With DFT-r2SCAN, we obtain for ZrRhIrSn in F-43m, No. 216 a volume of 17.2 A^3/atom.

Calculations on Cs2LiInP2 in Ibam, No. 72 with r2SCAN+rVV10 yield a volume of 28.7 A^3/atom.

Calculations on La3NiGa3 in C2/m, No. 12 with DFT-r2SCAN yield a volume of 24.7 A^3/atom.

With r2SCAN+U+rVV10, we obtain for cesium hexachloromolybdate(IV) (Cs2MoCl6) in Fm-3m, No. 225 a volume of 29.4 A^3/atom. Experiment gives it a volume of 29.58 Å³/atom (293 K, diffraction).

With DFT-r2SCAN, we obtain for Ag2ZnAlS4 in I-4 a volume of 21.2 A^3/atom.

With DFT-r2SCAN, we obtain for D022-TiGa3 in I4/mmm a volume of 15.4 A^3/atom. In experiments on it, the volume is 15.75 Å³/atom (diffraction).

With DFT-r2SCAN, we obtain for Sc2Ru5P3 in Cmc2_1, No. 36 a volume of 14.2 A^3/atom.

With r2SCAN+rVV10, we obtain for NaSbTeSe in R3m, No. 160 a volume of 28.2 A^3/atom.

Calculations on Mg2AuZn6 in C2/m, No. 12 with DFT-r2SCAN yield a volume of 16.2 A^3/atom.

Calculations on CoPd2Pt2 in I4/mmm with DFT-r2SCAN yield a volume of 14.4 A^3/atom.

Calculations on BaYPdSe3 in Pnma with r2SCAN+rVV10 yield a volume of 26.7 A^3/atom.

With r2SCAN+rVV10, we obtain for Tl3LaTm2Se6 in C2/m a volume of 29.0 A^3/atom.

Calculations on TiAu3Al2 in P6_3/mmc, No. 194 with DFT-r2SCAN yield a volume of 16.7 A^3/atom.

Calculations on ScZr2SnC in P4/mmm, No. 123 with DFT-r2SCAN yield a volume of 18.8 A^3/atom.

Calculations on Zr2Ni3Al9 in C2/c, No. 15 with DFT-r2SCAN yield a volume of 14.9 A^3/atom.

With DFT-r2SCAN, we obtain for YNi4Pt in Cmmm, No. 65 a volume of 14.2 A^3/atom.

With DFT-r2SCAN, we obtain for Ti6Cr7 in R-3m a volume of 13.8 A^3/atom.

With DFT-r2SCAN, we obtain for NiAu6Zn5 in Immm, No. 71 a volume of 15.3 A^3/atom.

With r2SCAN+rVV10, we obtain for Na3GaSe3 in P2_1/c, No. 14 a volume of 24.8 A^3/atom.

With r2SCAN+rVV10, we obtain for Ca2La4Sb3N2 in I4/mmm, No. 139 a volume of 28.4 A^3/atom.

With DFT-r2SCAN, we obtain for Sc2MnGaC in P4/mmm, No. 123 a volume of 15.9 A^3/atom.

With DFT-r2SCAN, we obtain for Mg14ZrGa in Amm2, No. 38 a volume of 21.8 A^3/atom.

Calculations on natron (Na2CO3·10H2O) with r2SCAN+rVV10 yield a volume of 8.4 A^3/atom. Experimentally, it has a volume of 8.81 Å³/atom (diffraction).

Calculations on KTlMg2F6 in P4/mmm, No. 123 with DFT-r2SCAN yield a volume of 13.1 A^3/atom.

With DFT-r2SCAN, we obtain for Ca5Rh2 in C2/m, No. 12 a volume of 28.7 A^3/atom.

Calculations on LaMg2NbN4 in Pmn21 with DFT-r2SCAN yield a volume of 15.0 A^3/atom.

Calculations on Ga2CrVO6 in R3 with r2SCAN+U yield a volume of 9.9 A^3/atom.

Calculations on Mn2PdCuSb2 in R3m, No. 160 with DFT-r2SCAN yield a volume of 19.4 A^3/atom.

Calculations on AgPbICl2 in P2_1/m, No. 11 with r2SCAN+rVV10 yield a volume of 29.1 A^3/atom.

With r2SCAN+rVV10, we obtain for AlSeI in Pca2_1, No. 29 a volume of 32.4 A^3/atom.

With r2SCAN+U+rVV10, we obtain for RbZnMnCl5 in C2/c, No. 15 a volume of 26.3 A^3/atom.

Calculations on Zr2PdGa8 in P4/mmm, No. 123 with DFT-r2SCAN yield a volume of 17.2 A^3/atom.